Calculated properties

formula  space group  system  functional  remark  result  measured
WTe2 (tungsten telluride)  -  Se at the Te position (Se(Te)) in a sheet, 12.5% Se substitution  GGA-PBEsol  doubtful  CBM depth below vacuum 3.64 eV  -
Zr4Ru7Si6  Im-3m  Ti substituting for Zr, 1 in 8  OFR2  doubtful: it includes the strain energy of another functional's geometry  substitutional energy 0.60 eV  -
Ta6Co7  #166  -  GGA-PBEsol  -  formation energy per atom -0.28 eV atom⁻¹  -
RuSbS  P21  -  GGA-PBEsol  doubtful  me* 0.94 m₀  -
ZrCl  P-3m1  sheet, 1 layer  HSE06+D3(BJ)  -  E_vac − EF 4.43 eV  -
WSSe  #6  two-dimensional (2D) nanosheet, 1L  rVV10  -  theoretical bandgap 1.58 eV  WSSe (P3m1): optical gap = 1.84 eV (film, 1 layer, photoluminescence band centre)
Sr3Ga2As4  C2/c  Na substituting for Sr (6-fold site), 1 in 12  GGA-PBEsol  -  theoretical max. energy gap near EF 0.647 eV; theoretical energy gap between occupied and unoccupied states 0.000 eV  -
Pt2ZnSi2 (110) surface  #12  16.5 Å thick film  r²SCAN  -  E_vac − EF 4.93 eV  -
CdHgZn2Te3Se  #6  -  r²SCAN  -  direction-averaged hole mass mh (harmonic mean) 0.205 m₀; ΔH_mix relative to CdHgZn2Te4 (Pm) and CdHgZn2Se4 (Pm) -5.046 meV/atom  -
Cr3Ni3C2N2  #8  -  GGA-PBEsol  -  D_calc 7.515 g/cm³; average nearest-neighbor distance ⟨dNN⟩ 1.948 Å; a-axis lattice constant 9.306 Å; unit cell dimension b 2.699 Å; c 6.759 Å; β angle of the conventional unit cell 90.21 deg  -
Li2TlMnBr6 (100) surface  #2  20.8 Å thick film  GGA-PBEsol  -  E_surf 0.13 J m-2  -
Pt4Pd5Zn4  I4/m  -  r²SCAN  -  formation energy per atom -0.41 eV atom⁻¹  -